Task: estimate the r2SCAN+rVV10 result for SrCuScSe3 (Cmcm).
Answer: calculated direct band gap 1.15 eV

Task: estimate the r²SCAN result for Ni₂NbSn (Fm3̄m).
Answer: average volume per atom 14.5 A^3/atom
Measurements on it find a volume of 14.74 Å³/atom (diffraction).

Task: estimate the r2SCAN+rVV10 result for LiZnI₃ (C222₁).
Answer: net magnetic moment μ 0.00 μB per atom

Task: estimate the constrained RPA (on PBEsol's bands without spin) result for K₂NaMnF₆ (I4/mmm).
Answer: cRPA Hubbard U for the frontier d bands 6.7 eV, on-site exchange interaction J of the frontier d bands in the constrained random-phase approximation 0.51 eV, U/W for the frontier d manifold in the constrained random-phase approximation 4.90 and ion-to-ion electron-transfer cost over the orbitals' spread due to hopping 43.69

Q: What does HSE give for PbThF6 (P-6m2)?
A: The calculated band gap is 6.19 eV.

Q: What does GGA-PBEsol give for UNiGe (Pnma)?
A: The highest magnetic moment on any atom is 0.66 μB, the magnetization is 0.00 T, the magnitude of the spin polarization at the Fermi level is 0.0 % and the energy advantage of parallel spin alignment over the best alternative arrangement is -7 meV per magnetic atom.

Task: estimate the r²SCAN result for VCo2IrH (P42/mmc).
Answer: formation enthalpy -0.10 eV per atom

Q: What does an optimally tuned hybrid with spin-orbit coupling give for Rb2HgZnF6 (Fm-3m)?
A: The calculated band gap is 6.08 eV.